DFT results

| crystal | space group | system | theory | remark | result | experiment |
|---|---|---|---|---|---|---|
| SiO$_2$ | P1, no. 1 | - | MACE-MPA-0 (machine-learned potential) | - | volume 17.5 Å³ per atom | volume 14.74 Å³/atom (diffraction) |
| normal spinel In$_2$MgS$_4$ | - | - | PET-OMat-S (machine-learned potential) | - | volume 23.1 Å³ per atom | volume 21.80 Å³/atom (diffraction) |
| In₄TeSSe₂ | - | nanosheet | HSE06@PBE | doubtful | electron affinity 4.18 eV | - |
| diamond-cubic Ge | Fd-3m | - | LAK | - | volume 24.0 Å³ per atom | volume 22.63 Å³/atom (298 K, diffraction) |
| alpha-Si$_3$N$_4$ | - | -1.5% strain along the [0001] axis, no transverse cell relaxation | PBEsol | - | energy relative to the unstrained cell 3.447 meV/atom; uniaxial stress, positive in tension -6.815 GPa | - |
| Sn$_2$GePb$_5$ | Pmm2, no. 25 | - | PBEsol | - | volume 36.7 Å³ per atom | - |
| CdI2-type GeS$_2$ | - | - | r²SCAN | doubtful: it includes the strain energy of another functional's geometry | energy relative to the P42/nmc structure 98.13 meV/atom | - |
| MnS | R-3m, no. 166 | biaxially strained by +3.6% in the (0001) plane | PBE+U | - | net moment 0.00 μB per atom | - |
| Co | Fm-3m, no. 225 | - | PBE | - | net moment 1.67 μB per atom | saturation moment per atom 1.7 μB (fcc, bulk phase value) |
| Ti$_3$NbO$_8$ | C2/m, no. 12 | - | r²SCAN | - | net moment 0.07 μB per atom | - |
| reidite (ZrSiO$_4$) | - | - | PBEsol | doubtful | mean electron mass 3.45 electron masses | - |
| PtIrW$_2$ | Pmm2, no. 25 | +2% strain applied along the [010] axis | r²SCAN | - | lattice constant a 2.749 Å; lattice constant b 4.560 Å; lattice constant c 4.869 Å; density 20.54 g/cm³; mean distance to the nearest neighbour 2.749 Å; shortest distance from Ir to its first shell of neighbours 2.749 Å | - |